HSE run on YZn (No. 63) finished: calculated bandgap = 0.0 eV [expt.: YZn (Pm-3m): band gap 0 eV (a metal, no gap)]
r2SCAN+rVV10 run on orthorhombic CuTe, (001) biaxial strain, ε = +3% finished: calculated bandgap = 0.0 eV
HSE12+SOC run on CuHfZr (No. 123) finished: calculated bandgap = 0.0 eV
HSE run on antiperovskite BiMg3N finished: calculated bandgap = 1.3 eV
WC run on CoHfMnTi (No. 99) finished: calculated bandgap = 0.0 eV
HSE run on SeSn (No. 42) (remark: doubtful) finished: calculated bandgap = 0.3 eV [expt.: SeSn (Pnma): band gap 0.85 eV (300 K, infrared absorption edge)]
LDA (VWN) run on HfIn6Sc4Ti (No. 139), (001) biaxial strain, ε = +2.25% finished: calculated bandgap = 0.0 eV
HSE run on B4P2BiSb (P-4m2) finished: calculated bandgap = 0.8 eV
HSE run on Mo (No. 227) finished: calculated bandgap = 0.0 eV [expt.: Mo (phase not stated): band gap 0 eV (a metal, no gap)]
HISS+SOC run on Pb3S2Se3Sn2 (No. 160), (11-20) biaxial strain, ε = -1.5% finished: calculated bandgap = 0.0 eV
HSE run on CaPbTe2 (No. 166) finished: calculated bandgap = 2.0 eV
r2SCAN0 run on Al4InSb5 (No. 82) finished: calculated bandgap = 2.5 eV
HSE run on Al2C2Ca (No. 164), (0001) biaxial strain, ε = -1.2% finished: calculated bandgap = 1.6 eV
HSE run on AlAs2Ga2InP2 (No. 3) finished: calculated bandgap = 1.7 eV
HSEsol run on AgH2N (P-421m) finished: calculated bandgap = 1.2 eV
HISS run on K4NbO12Ta3 (No. 229) finished: calculated bandgap = 4.1 eV
OFR2 run on Ge2NiYZn (No. 119) finished: calculated bandgap = 0.0 eV
BEEF-vdW run on MgZnZr4 (No. 123) finished: calculated bandgap = 0.0 eV
r²SCAN run on B8NbV (No. 12), at p = 3 GPa finished: calculated bandgap = 0.0 eV
r²SCAN run on B20 NiSi (No. 198), +1.2% uniaxial deformation along [001] finished: calculated bandgap = 0.0 eV [expt.: unstrained NiSi (Pnma): band gap 0 eV (a metal, no gap)]
HSE run on BeMg4Se2Te3 (No. 44) finished: calculated bandgap = 2.8 eV
TPSSh run on NaAgGa2Te4 (I-4) finished: calculated bandgap = 1.4 eV
HSE run on AsGa2In2N3 (No. 8) finished: calculated bandgap = 0.0 eV
SCAN run on Al2As3In (No. 44) finished: calculated bandgap = 1.5 eV
r²SCAN run on AgAuBi4 (No. 123) finished: calculated bandgap = 0.0 eV
OFR2 run on Pt5SiSn (No. 123) finished: calculated bandgap = 0.0 eV
MS1 run on La2MgO6Zr (No. 12) finished: calculated bandgap = 4.7 eV
HISS+SOC run on Nb4Ta3 (No. 139), (001) biaxial strain, ε = -2.4% finished: calculated bandgap = 0.0 eV
TASK run on Pb5SSe2Te2 (No. 160) finished: calculated bandgap = 1.4 eV
WC run on AgNaTe (No. 194) finished: calculated bandgap = 0.2 eV
r²SCAN run on AsMgTe (No. 31) finished: calculated bandgap = 0.0 eV
r2SCAN+D3(BJ)+SOC run on Pt2Sc (No. 139) finished: calculated bandgap = 0.0 eV [expt.: Pt2Sc (Laves, Fd-3m): band gap 0 eV (a metal, no gap)]